Experimentally, GeO2 (rutile, P42/mnm) has a band gap of 4.68 eV (10 K, optical absorption). When GeO2 in C2221 is calculated with N12-SX, the calculated lowest direct band-gap energy E_dir is 5.617 eV.

We ran r2SCAN on trigonal ordered ZnS₀.₅Se₀.₅ in P3m1, no. 156 (at 1 GPa) and found that its mean phonon thermal conductivity κph at a temperature of 300 K is 18.05 W m⁻¹ K⁻¹, its κL perpendicular to c at 300 K is 18.65 W m⁻¹ K⁻¹, its phonon thermal conductivity along the c-axis at 300 K is 16.85 W m⁻¹ K⁻¹ and its orientation-averaged phonon thermal conductivity at 300 K for isotopically pure material is 19.02 W m⁻¹ K⁻¹.

When YTiB4 in P6/mmm is calculated with LDA, the mean atomic volume is 9.7 A^3/atom.

We ran r2SCAN+SOC on trigonal InN₆Sc₃Y₂ in P3m1, no. 156 and found that its mean atomic volume is 12.7 A^3/atom.